Computed values

| Crystal | Space group | Method | Result | lab value |
|---|---|---|---|---|
| trigonal Zr10Sb7 | P-31m | DFT (r2SCAN) | crystal density 7.70 g/cm³; cohesive energy per atom 5.23 eV atom⁻¹; electronic density of states at the Fermi level N(E_F) 0.60 per eV per atom | - |
| cubic Cs2PoF6 | Fm-3m | r2SCAN+rVV10 | ΔE_f -2.7 eV atom⁻¹ | - |
| orthorhombic Bi2S3 | Pnma | DD-r2SCANH with spin-orbit coupling | DD-r2SCANH minimum direct gap minus fundamental gap 0.22 eV | - |
| tetragonal SrMg5P4 | I-4m2 | LAK | ΔE_f -0.8 eV atom⁻¹ | - |
| PTeO3F3 | Cc | DFT (r2SCAN) | ΔE_f -2.1 eV atom⁻¹ | - |
| cubic CuBr | Pm-3m | hybrid DFT (HSE06) | computed E_g 1.1 eV | CuBr (zincblende, F-43m): band gap 3.0 eV (direct, approximate) |
| Tl2HfBr6 | Fm-3m | DFT-PBE | crystal density 5.68 g/cm³; signed distance to the hull of all other phases (positive above) -24 meV per atom; cohesive energy per atom 3.28 eV atom⁻¹ | - |
| orthorhombic MgTlBi | Pnma | hybrid DFT (HSE06) | computed E_g 0.2 eV | - |
| half-Heusler LiMgBi | F-43m | hybrid DFT (HSE06) | computed E_g 0.7 eV | band gap 0.4 eV (antifluorite type) |
| rhombohedral Tm2Ir3Cu | R-3m | the Hubbard-I limit (on PBEsol, with multiplets scaled to measurement) | valence state of the f-block ion (Hubbard-I limit) 3; Hubbard-I excitation energy for fⁿ → fⁿ⁺¹ + valence-band hole 2.1 eV | - |
| rock-salt ThC | Fm-3m | DFT (r2SCAN) | bulk modulus B_0 139 GPa | bulk modulus 125 GPa |
| monoclinic Mn2CrO6 | P21/c | r2SCAN+U | highest magnetic moment on any atom 2.54 μ_B; saturation magnetic polarisation J_s 0.00 T; energy of the lowest non-ferromagnetic order relative to the ferromagnetic state -12 meV per magnetic atom | - |
| orthorhombic Sc6RuRhAl | Immm | DFT (r2SCAN) | net magnetization 0.0 μ_B/atom | - |
| hexagonal WMo2Se6 | P-62m | r2SCAN+D4, harmonic | lowest Γ-point optical phonon frequency (r2SCAN, negative if imaginary) 117 1/cm; highest zone-centre mode frequency from r²SCAN, neglecting LO–TO splitting 347 1/cm; lowest r2SCAN vibrational frequency among modes that double the unit cell (negative for an imaginary mode) -14 1/cm; largest-magnitude imaginary frequency in the r2SCAN phonon spectrum (shown as negative, 0 if none) -14 1/cm; maximum phonon frequency (r2SCAN) 348 1/cm | - |
| orthorhombic Tl2Hg3Se4 | C222 | r2SCAN+rVV10 | crystal density 8.72 g/cm³; signed distance to the hull of all other phases (positive above) 124 meV per atom; cohesive energy per atom 2.18 eV atom⁻¹ | - |
| monoclinic LaMgBeH7 | Cm | DFT (r2SCAN) | average volume per atom 10 Å³ per atom | - |